First-principles data

formula & symmetry & system & expt. & theory & remark & result \\
\hline
ordered CuAlSe1.5Te0.5 & C2 & - & - & OFR2 & - & electron effective mass 0.14 m₀ \\
Pt2S3Te & P3m1 & - & - & HSE06+D3(BJ) & doubtful: it relaxed to a cell whose proportions differ from the given one's by over 8% & lowest optical-branch frequency at the BZ center (negative for an imaginary mode) 50.77 cm^-1 \\
ordered Si0.5Ge0.375Sn0.125 & Cm & - & - & r²SCAN & - & average volume per atom 23 Å3/atom \\
Mn3ZnS2Te2 & R3m & - & - & LDA & not the ground state; doubtful: it includes the strain energy of another functional's geometry & formation energy -0.2 eV atom⁻¹ \\
MoCu3 & Pmm2 & - & - & GGA-PBEsol & - & theoretical bandgap energy 0.0 eV \\
PbTiO3 & P21/m & ε_biax = -1.5% in the (100) plane & unstrained PbTiO3 (P4mm): volume 12.66 Å³/atom (90 K, diffraction) & PET-OMAD-S (machine-learned potential) & - & average volume per atom 15 Å3/atom \\
InSbS4 & P2/m & - & - & optPBE-vdW & - & Voigt–Reuss–Hill shear modulus 17.44 GPa; E_VRH 43.66 GPa; ν_H 0.252 \\
Zr2O & P-3m1 & - & - & GGA-PBEsol & - & θ_D from elastic constants 471.3 K \\
Bi2AsSe & C2/m & - & - & WC & - & electronic density of states near the Fermi level (within about 0.4 eV) 0.457 states/eV per atom \\
pyrite-type PdSe2 & - & external pressure of 8 GPa & PdSe2 (distorted pyrite-type orthorhombic, Pbca) at ambient pressure: density 6.77 g/cm³ & GGA-PBEsol & - & cell length a 6.012 Å; ρ_calc 8.080 g cm⁻³; ⟨d_NN⟩ 2.486 Å; smallest first-neighbour distance of palladium 2.504 Å; longest Pd bond length in the first coordination shell 2.504 Å; volume change -6.750 % \\
In2Sb2S3Se3 & R3m & - & - & r2SCAN+D3(BJ) & - & hole conductivity effective mass (directional harmonic mean) 0.848 m₀ \\
AgCu3Ga2 & P3m1 & - & - & GGA-PBEsol & - & product of resistivity and electron mean free path along the c direction 9.773 10⁻¹⁶ Ω m² \\
MgB2GeN4 & I-42m & uniaxial strain ε = -2.4% along [100] & - & rev-vdW-DF2 & - & theoretical E_g^dir 3.236 eV \\
WV2C3 & Cm & - & - & PET-MAD-S 1.6 (machine-learned potential) & without LO-TO splitting & highest-frequency Γ mode without LO–TO splitting 696 cm^-1 \\
ordered ZnS0.75Te0.25 & P-4m2 & - & - & LDA & doubtful: it includes the strain energy of another functional's geometry & formation energy -0.7 eV atom⁻¹ \\
YIn5Bi2O14 & C2/m & - & - & r²SCAN & - & electron effective mass 0.21 m₀ \\
YAlO3 & R-3c & - & YAlO3 (Pnma): refractive index 1.95 (298 K, Ce-activated) & HSE06+BSE & - & refractive index n at 589 nm with electron-hole interaction 2.083 \\
MoFe2ScN & P4/mmm & - & - & GGA-PBEsol & - & average volume per atom 12 Å3/atom \\
HfZr2B6 & P6/mmm & - & - & HSE12 & - & K_0 259 GPa \\
HfPdSi & P-6m2 & - & - & vdW-DF3-opt1 & - & electronic density of states near the Fermi level (within about 0.4 eV) 0.390 states/eV per atom \\
CsRbMgSe2 & I-4m2 & - & - & LDA & - & average volume per atom 34 Å3/atom \\
Cu2CdTiS2Se2 & Fmm2 & - & - & r²SCAN & doubtful & hole conductivity effective mass (directional harmonic mean) 0.974 m₀ \\
KAgZn3O4 & Cm & ε_biax = +1.6% in the (010) plane & - & r²SCAN & without LO-TO splitting & highest-frequency Γ mode without LO–TO splitting 584 cm^-1 \\
RbCO3 & R-3c & - & RbCO3 (P21/c): volume 15.37 Å³/atom (diffraction) & LDA & doubtful: it relaxed to a cell whose proportions differ from the given one's by over 8% & average volume per atom 18 Å3/atom \\